{"formula": "L21 GaNi2Ta(110) surface", "case": "d_slab = 6.3 Å", "xc": "HSE", "density of states N(E) averaged over approximately EF ± 0.2 eV [states/eV per atom]": 0.516}
{"formula": "monoclinic In5As2Sb3(010) surface", "sg": "Cm", "case": "d_slab = 9.0 Å", "experiment": "bulk InAs0.4Sb0.6 (alloy, F-43m): optical gap 0.1 eV (298 K, approximate composition of gap minimum; may be raised by Moss-Burstein shift, optical absorption)", "xc": "HSE12", "theoretical Eg^dir [eV]": 1.540}
{"formula": "rhombohedral Hf4CaS8", "sg": "R-3m", "case": "neutral vacancy on the hafnium sublattice (site 2 of 2), cell size N_atoms = 26", "xc": "HSE", "density of states N(E) averaged over approximately EF ± 0.4 eV [states/eV per atom]": 0.303}
{"formula": "rhombohedral yttrium sesquiselenide(0001) surface", "sg": "R-3c", "case": "d_slab = 9.6 Å", "xc": "GGA-PBEsol", "IP [eV]": 6.63}
{"formula": "Ba8Sb5Te", "sg": "I-4", "case": "neutral Sb vacancy (site 2 of 2), 28-atom cell", "xc": "r2SCAN+SOC", "remark": "doubtful: the average over energy may be far from the value at the Fermi level itself, and can even change the other way", "density of states N(E) averaged over approximately EF ± 0.4 eV [states/eV per atom]": 0.106}
{"formula": "tetragonal Hg2CdMgSe4", "sg": "I-42m", "case": "substitutional thallium on the cadmium site, substitution level 1/4", "xc": "rev-vdW-DF2", "remark": "doubtful: it includes the strain energy of another functional's geometry", "energy of substitution [eV]": 1.09}
{"formula": "rhombohedral GaIn3P2Sb2", "sg": "R3m", "case": "substitutional zinc on the gallium site, substitution level 1/4", "xc": "HSE", "density of states N(E) averaged over approximately EF ± 0.4 eV [states/eV per atom]": 0.107}
{"formula": "tetragonal Co3Ir4Fe", "sg": "I4/mmm", "xc": "HSE", "density of states N(E) averaged over approximately EF ± 0.4 eV [states/eV per atom]": 0.551, "spin polarization near the Fermi level [%]": 12.73, "maximum site-projected spin moment [Bohr magnetons]": 3.541}
{"formula": "trigonal InAuCo(11-20) surface", "sg": "P3m1", "case": "d_slab = 6.7 Å", "xc": "HSEsol", "theoretical band gap [eV]": 0.00}
{"formula": "cotunnite HfO2", "sg": "Pnma", "experiment": "HfO2 (amorphous): band gap 5.7 eV (electron energy loss spectroscopy)", "xc": "SOGGA11", "theoretical largest gap near EF [eV]": 3.771, "theoretical E_LUMO − E_HOMO [eV]": 3.771}
{"formula": "tetragonal IrBa2O4", "sg": "I4/mmm", "case": "substitutional carbon on the oxygen site (next to 1 Ir), substitution level 1/20", "xc": "r²SCAN", "unit-cell parameter a [Å]": 4.034, "c lattice constant [Å]": 13.42, "average distance from the dopant atom to the nearest neighboring atom [Å]": 1.732, "relative change in mean atomic volume [%]": 1.702}
{"formula": "Ag2Sn", "case": "(100) film, about 7 Å thick, with Bi for the outermost Sn", "xc": "HSE", "workfunction [eV]": 4.24}
{"formula": "Ta10Ge7", "sg": "P-31m", "xc": "r²SCAN", "formation energy [eV per atom]": -0.34}
{"formula": "rhombohedral LaRb3Cl6", "sg": "R-3", "case": "substitutional barium on the lanthanum site, substitution level 1/4", "xc": "r²SCAN", "unit-cell parameter a [Å]": 8.263, "c lattice constant [Å]": 19.90, "average nearest-neighbor distance at the 6-coordinate dopant site [Å]": 3.022, "relative change in mean atomic volume [%]": 2.593}
{"formula": "monoclinic TaFeSr2O6", "sg": "P21/c", "experiment": "volume 12.57 Å³/atom (diffraction)", "xc": "r²SCAN", "remark": "not the ground state", "mean atomic volume [Å³/atom]": 12.5}
{"formula": "hexagonal molybdenum ditelluride", "sg": "P63mc", "case": "ultrathin sheet, 2 monolayers", "experiment": "MoTe2 (P63/mmc): electron affinity 4.14 eV (film, 5.6 nm, UPS valence edge combined with the Tauc gap)", "xc": "HISS", "E_vac − E_CBM [eV]": 3.82}
{"formula": "orthorhombic MnCaOS", "sg": "Cmc21", "xc": "PET-OMat-S (machine-learned potential)", "remark": "not the ground state", "compression modulus [GPa]": 65}
{"formula": "1T-chromium ditelluride", "case": "ultrathin sheet, 3 monolayers", "xc": "r2SCAN+rVV10", "net spin moment [μ_B/atom]": 0.84}
{"formula": "hexagonal InNiY", "sg": "P-62m", "xc": "optPBE-vdW", "density of states N(E) averaged over approximately EF ± 0.4 eV [states/eV per atom]": 0.711}
{"formula": "Au7Ag6", "sg": "R-3m", "case": "(10-11) surface, 9.3 Å film", "xc": "PET-OMat-S (machine-learned potential)", "γ_surf [J/m²]": 0.65}
{"formula": "orthorhombic Cu3AgRu2(010) surface", "sg": "Amm2", "case": "d_slab = 5.0 Å", "xc": "GGA-PBEsol", "workfunction [eV]": 4.70}
{"formula": "orthorhombic RhRuMoW", "sg": "Pmmm", "case": "neutral ruthenium antisite on the tungsten site, cell size N_atoms = 32", "xc": "r²SCAN", "density of states N(E) averaged over approximately EF ± 0.4 eV [states/eV per atom]": 0.731}
{"formula": "orthorhombic Cs2As2P", "sg": "Fmmm", "xc": "PET-OMat-S (machine-learned potential)", "G_VRH [GPa]": 6.82, "VRH-averaged elastic modulus E [GPa]": 17.36, "largest normal-mode wavenumber at the simulation cell's Brillouin-zone center [1/cm]": 376.2, "Hill-averaged Poisson ratio": 0.272, "isotropic aggregate VP [km/s]": 2.455, "transverse sound velocity vt of the polycrystalline aggregate [km/s]": 1.374}
{"formula": "Ag2MoBr6", "sg": "R-3", "case": "sheet, 1 layer", "xc": "rVV10", "density of states N(E) averaged over approximately EF ± 0.2 eV [states/eV per atom]": 0.664, "spin polarization near the Fermi level [%]": 96.56, "maximum site-projected spin moment [Bohr magnetons]": 1.782}
{"formula": "hexagonal Cu4Hf3Si2", "sg": "P-62m", "xc": "GGA-PBEsol", "mean atomic volume [Å³/atom]": 14.7}
{"formula": "monoclinic B3PAsSb(010) surface", "sg": "Cm", "case": "d_slab = 8.5 Å", "xc": "SCAN", "E_vac − E_CBM [eV]": 4.76}
{"formula": "cubic AlNiCoFe", "sg": "F-43m", "case": "substitutional manganese on the cobalt site, substitution level 1/8", "xc": "HSE", "remark": "doubtful", "total spin magnetic moment of the cell [Bohr magnetons]": 44}
{"formula": "hexagonal LiF2H", "sg": "P63/mmc", "case": "neutral vacancy on the hydrogen sublattice, cell size N_atoms = 32", "xc": "GGA-PBEsol", "total spin magnetic moment of the cell [Bohr magnetons]": 1, "maximum site-projected spin moment [Bohr magnetons]": 0.460}
{"formula": "monoclinic Cu2Ir7Y2La", "sg": "C2/m", "case": "substitutional scandium on the yttrium site, substitution level 1/6", "xc": "GGA-PBEsol", "energy of substitution [eV]": 0.22}
{"formula": "tetragonal Ba4SbTe2Cl", "sg": "I4/mmm", "xc": "HSE", "mean atomic volume [Å³/atom]": 42.4}
{"formula": "tetragonal Pd4ScCa2Ge3", "sg": "P-4m2", "xc": "MACE-MPA-0 (machine-learned potential)", "compression modulus [GPa]": 78}
{"formula": "tetragonal NiRh4", "sg": "I4/m", "xc": "HSEsol", "theoretical band gap [eV]": 0.00}